Within PBEsol, Ti2MoSe2Te4 (P3m1) (remark: doubtful: it includes the strain energy of another functional's geometry) is found to have a formation energy of -0.63 eV per atom.
Within PBEsol, LaPb (Pm-3m) is found to have a density of states within about 0.2 eV of the Fermi level of 1.430 states/eV per atom and a mean Fermi velocity of 3.819 10⁵ m/s.
Na2InBiI6 (sodium indium bismuth iodide) (R3, #146) (+1% biaxial strain in the (0001) plane) was studied in HSE06, where its strain normal to the (0001) plane equals -1.091 %.
MoVGaC (molybdenum vanadium gallium carbide) (P-3m1, #164) was studied in r2SCAN, where its density equals 7.607 g/cm³, its mean distance to the nearest neighbour equals 2.224 Å, its lattice constant a equals 2.977 Å, its lattice constant c equals 13.00 Å and its mean distance from the V site to its 3 nearest neighbours equals 2.028 Å.
Within r2SCAN+D3(BJ), F6 S1 (Im-3m, #229) (at 6 GPa) is found to have a volume of 11.1 Å³ per atom. In the lab, F6 S1 (C2/m) at ambient pressure shows a volume of 12.64 Å³/atom (diffraction).
Within PBEsol, KRuAlH6 (potassium ruthenium aluminum hydride) (P312, #149) is found to have a volume of 11.2 Å³ per atom.
Within r2SCAN+rVV10, HfPdAu intermetallic (I4mm, #107) is found to have a density of states within about 0.2 eV of the Fermi level of 0.329 states/eV per atom and a mean Fermi velocity of 6.078 10⁵ m/s.
AsNO (Cc) was studied in PBEsol (remark: doubtful), where its hole mass (harmonic mean over directions) equals 2.096 m_e.
In3Sc2N5 (C2/m) (+3% uniaxial strain along [001]) was studied in r2SCAN, where its hole mass (harmonic mean over directions) equals 0.474 m_e, its energy relative to the unstrained cell equals 11.42 meV/atom and its uniaxial stress, positive in tension equals 10.31 GPa.
Within PBEsol, Cu2 Ge1 Hg1 Se1 Te3 (Cm, #8) (+2.4% biaxial strain in the (001) plane) is found to have a volume of 27.0 Å³ per atom.
CaLa2O4 (calcium lanthanum oxide) (Fd-3m, #227) (on the lattice of CaY2O4) was studied in CAM-B3LYP, where its calculated band gap equals 8.38 eV.
Within HSE06, S1 Se3 Sn1 W1 (Pm, #6) is found to have a density of states within about 0.2 eV of the Fermi level of 0.195 states/eV per atom.
Within PBEsol, ordered Cd0.8Zn0.2O (R3m, #160) (at 8 GPa) is found to have a reflectance at 589 nm of 15.12 %, a refractive index at 589 nm of 2.049, an extinction coefficient at 589 nm of 0.600, a refractive index at 193 nm of 1.936 and an extinction coefficient at 193 nm of 0.655.
Co3AgCu4 intermetallic (Cm, #8) (+3.38% shear strain between [100] and [010]) was studied in EAM (force field), where its energy relative to the unstrained cell equals 1.375 meV/atom and its shear stress equals 1.038 GPa.
Ba2PtIrSb2 (barium platinum iridium antimonide) (P-6m2, #187) was studied in MACE-MPA-0 (machine-learned potential), where its formation energy equals -0.73 eV per atom.
MoCl3 (molybdenum chloride) (Pm-3m, #221) was studied in SCAN, where its reflectance at 589 nm equals 16.52 %, its refractive index at 589 nm equals 0.462, its extinction coefficient at 589 nm equals 0.277, its refractive index at 193 nm equals 1.784 and its extinction coefficient at 193 nm equals 1.546.